Computed values

When cubic RbW2O6 (Fd-3m, No. 227) (-0.8% (001) biaxial strain) is calculated with LDA, the volume is 14.8 Å3/atom.
We ran r²SCAN on trigonal MgCdZn2S4 (P3m1, No. 156) (ε_biax = +2% in the (0001) plane, all other strains zero) and found that its ΔE vs. the undeformed cell is 7.922 meV per atom and its average in-plane normal stress (+ tensile, − compressive) is 2.795 GPa.
We ran PBE on AgBF4 (Cmcm) and found that its calculated smallest valence-to-conduction band gap at the same k-point is 3.250 eV.
We ran PET-OMat-S (machine-learned potential) on monoclinic FeReS4 (P2/m, No. 10) and found that its volume is 15.0 Å3/atom.
When rhombohedral Ag (silver) (R-3m, No. 166) is calculated with rSCAN, the DOS near E_F (about ±0.2 eV) is 0.265 states/eV per atom and the mean Fermi velocity ⟨v_F⟩ is 13.98 10⁵ m/s.
We ran LDA on spinel zinc thiochromite (Fd-3m, No. 227) (-1.5% strain applied along the [001] axis) and found that its maximum spin magnetic moment on a single atom is 2.760 μ_B.
When orthorhombic Co2Ni3Si10 (Immm, No. 71) (-1.5% strain applied along the [100] axis) is calculated with r²SCAN (remark: doubtful: the average over energy may be far from the value at the Fermi level itself, and can even change the other way), the DOS near E_F (about ±0.4 eV) is 0.144 states/eV per atom.
We ran r²SCAN on PbFCl-type BaFCl and found that its volume is 23.3 Å3/atom. Experimentally, it has a volume of 23.25 Å³/atom (diffraction).
When zinc-blende SiGe is calculated with r²SCAN, the volume is 21.3 Å3/atom.
When huanzalaite (magnesium tungstate) (-1% (010) biaxial strain) is calculated with r²SCAN, the ΔE vs. the undeformed cell is 2.203 meV per atom and the average in-plane normal stress (+ tensile, − compressive) is -2.954 GPa.
We ran rSCAN on ScInN2 (R-3m) and found that its calculated smallest valence-to-conduction band gap at the same k-point is 3.086 eV.
We ran PBE+D3(BJ) on orthorhombic WMo3S8 (Pmm2, No. 25) (+1.5% (010) biaxial strain) and found that its volume is 17.7 Å3/atom.
We ran PET-OMat-S (machine-learned potential) on hexagonal Zr2TaNbN4 (P-6m2, No. 187) and found that its bulk modulus B_0 is 281 GPa.
When rock-salt tin monophosphide is calculated with PBE+D3(BJ), the DOS near E_F (about ±0.2 eV) is 0.319 states/eV per atom, the mean Fermi velocity ⟨v_F⟩ is 13.93 10⁵ m/s and the ΔE relative to I4mm is -8.91 meV per atom.
When tetragonal LaYAl2O6 (P4/mmm, No. 123) (at a pressure of 2.5 GPa) is calculated with MACE-MPA-0 (machine-learned potential), the volume is 10.6 Å3/atom.
When tetragonal Hf2CS2 (I4/mmm, No. 139) is calculated with PBE (remark: doubtful), the DOS near E_F (about ±0.2 eV) is 0.076 states/eV per atom.
When cubic CoPt (Pm-3m, No. 221) is calculated with PBE, the length of lattice vector a is 3.012 Å, the theoretical density is 15.43 g/cc, the nearest-neighbor distance averaged over all atoms is 2.609 Å and the shortest distance between platinum and a neighbouring atom is 2.609 Å. Experiment gives CoPt (P4/mmm) a density of 15.7 g/cm³ (permanent-magnet alloy, 76.7 wt% Pt).
We ran PBE on tetragonal Ba2AlTaSe6 (P4/mmm, No. 123) (at a pressure of 3 GPa) and found that its volume is 25.6 Å3/atom.
When rhombohedral InSbSTe2 (R3m, No. 160) is calculated with PBE+D3(BJ), the volume is 28.3 Å3/atom.
We ran PBEsol on trigonal ZrSnSSe3 (P3m1, No. 156) (ε_biax = +2.4% in the (0001) plane, all other strains zero) and found that its electron effective mass is 0.44 mₑ.
We ran PBE on hexagonal Mn2SSe (P-6m2, No. 187) (+2% strain applied along the [1-100] axis) (remark: doubtful) and found that its DOS near E_F (about ±0.2 eV) is 0.178 states/eV per atom and its mean Fermi velocity ⟨v_F⟩ is 2.912 10⁵ m/s.
We ran PET-OMat-S (machine-learned potential) on RuCo2NiSi8 (Pmmm) (+1.5% biaxial strain in the (001) plane) and found that its ΔE vs. the undeformed cell is 3.359 meV per atom and its average in-plane normal stress (+ tensile, − compressive) is 2.478 GPa.
When rhombohedral Mo4S7Se (R3m, No. 160) (in the Sn4S7Se lattice) is calculated with PBE, the nearest-neighbor distance averaged over all atoms is 2.415 Å and the mean Mo-site bond distance (CN = 6) is 2.560 Å.
When rhombohedral InGaNAs (R3m, No. 160) (-3% (0001) biaxial strain) is calculated with PBE, the length of lattice vector a is 3.698 Å, the cell parameter along the c axis is 19.10 Å, the theoretical density is 6.022 g/cc, the nearest-neighbor distance averaged over all atoms is 2.135 Å, the shortest As nearest-neighbour distance is 2.384 Å and the longest As bond length in the first coordination shell is 2.671 Å.
When hexagonal HfFe6Ge6 (P6/mmm, No. 191) is calculated with PBE, the net magnetic moment μ is 0.00 Bohr magnetons per atom.
When monoclinic Ge3HfO8 (C2/m, No. 12) is calculated with PBE, the ΔH_f is -2.04 eV/atom.
When hexagonal ZrCo6Ge3Si3 (P-6m2, No. 187) (at a pressure of 1.5 GPa) is calculated with r²SCAN, the change in cell volume is -0.739 %.
We ran PBEsol on orthorhombic PbZrO3 (lead zirconate) (Amm2, No. 38) (+0.8% (001) biaxial strain) and found that its volume is 14.6 Å3/atom. Measurements on unstrained PbZrO3 (Amm2) find a volume of 14.36 Å³/atom (diffraction).
When EuCdSTe (R3m) is calculated with SCAN (remark: doubtful), the DOS near E_F (about ±0.2 eV) is 0.256 states/eV per atom and the spin polarization near the Fermi level is 90.15 %.
We ran PBEsol on monoclinic IrPt2NiSi4 (Pm, No. 6) (-3% (001) biaxial strain) and found that its volume is 13.5 Å3/atom.
When tetragonal CoNi2Si6 (I4/mmm, No. 139) (-1% strain applied along the [100] axis) is calculated with r²SCAN, the DOS near E_F (about ±0.2 eV) is 0.140 states/eV per atom.
When Ba3ZrTi2O9 (Pmm2) is calculated with rigid-ion Morse (force field) (remark: doubtful), the volume is 13.5 Å3/atom.